Simulation summary

PBE+U predicts that Co3S4 (tricobalt tetrasulfide) in Fd-3m, #227 has a Co spin moment of 2.28 μB.
BLYP predicts that perovskite KCoF3 in Pm-3m has a Co spin moment of 2.50 μB. In experiments on it, the ordered moment is 3.33 μB (powder, for Co, neutron diffraction).
vdW-DF2 gives α-cobalt(II) iodide a Co spin moment of 2.40 μB.
revPBE gives CoBr2 (cobalt(II) bromide) in P-3m1, #164 (remark: it relaxed far from the starting structure) a Co spin moment of 2.48 μB. Experimentally, it has an ordered moment of 2.8 μB (for Co, neutron diffraction).
optB86b-vdW gives orthorhombic cobalt monophosphide a Co spin moment of 0.00 μB.
optB86b-vdW predicts that LuCo3B2 in P6/mmm, #191 has a Co spin moment of 0.00 μB.
PBE+D3 gives spinel cobalt chromite (remark: D3 may have made this false) a Co spin moment of 2.21 μB and a Cr spin moment of 2.30 μB.
RPBE gives C15 TaCo2 in Fd-3m a Co spin moment of 0.43 μB.